DFT results

Compound; Symmetry; System; experimental value; Theory; Result
ruthenium bismuth selenide RuBiSe; P2₁/c, monoclinic; -; -; DFT (PBEsol); "polycrystalline transverse sound velocity 2.654 km/s; elastic-constant Debye temperature T_D 319.5 K"
hexagonal Mn₃Ge; -; -; -; PET-OMat-S (machine-learned potential); V/N 11.8 Å^3/atom
K₂CaCdBiSb; I2₁2₁2₁, orthorhombic; -; -; DFT (PBEsol); min. optical phonon freq. at Γ (imag. as negative) 47.36 cm^-1
PNSe; I2₁2₁2₁, orthorhombic; -; -; DFT (r2SCAN); "ρ 3.488 g/cc; average nearest-neighbor distance 1.817 Å; unit-cell parameter a 4.826 Å; unit-cell parameter b 5.891 Å; unit cell dimension c 8.302 Å; mean bond length between the Se site and its 2 nearest neighbours 2.255 Å"
scandium indium telluride ScInTe₂; R-3m, rhombohedral; -; -; DFT (r2SCAN); "mean density of states in a window of roughly ±0.2 eV centred on E_F 0.211 states/eV per atom; mean magnitude of the group velocity on the Fermi surface 2.433 10⁵ m/s; Hill shear modulus 22.78 GPa; Young's modulus (Voigt–Reuss–Hill average) 55.90 GPa; stiffness matrix element C11 66.03 GPa; stiffness matrix element C12 17.65 GPa"
gold lanthanum oxide AuLaO₂; R-3m, rhombohedral; cell parameters taken from AgLaO₂; -; DSH; calculated bandgap energy 4.86 eV
La₃Te₂S; C2/m, monoclinic; -; -; MACE-MPA-0 (machine-learned potential); V/N 30.9 Å^3/atom
ordered Hf₀.₂₅Ti₀.₇₅Se₂; P1, triclinic; -; -; DFT (r2SCAN); average distance from Ti to its 7 nearest neighbors 2.643 Å
CuBO2; C2/m; -; -; DFT (PBEsol); V/N 10.9 Å^3/atom
chromium diboride; P6₃/mmc, hexagonal; -; CrB2 (P6/mmm): volume = 7.82 Å³/atom (diffraction); DFT (r2SCAN); V/N 7.7 Å^3/atom
Ag; Fm-3m; +1.5% biaxial strain in the (110) plane; unstrained Ag (Fm-3m): electron–phonon coupling constant = 0.1 (point-contact (transport-like) lambda, free-electron model, point-contact spectroscopy); DFT (r2SCAN); "e-ph coupling constant 0.153; electron mean free path at room temperature 45.88 nm"
wolframite-type ScTaO4; P2/c; -1% uniaxial strain along [100]; -; HSE06+BSE; "binding energy E_bind of the lowest momentum-direct exciton 0.667 eV; excitation energy of the lowest-lying bright excitonic state 5.261 eV; BSE refractive index at 589 nm 2.267"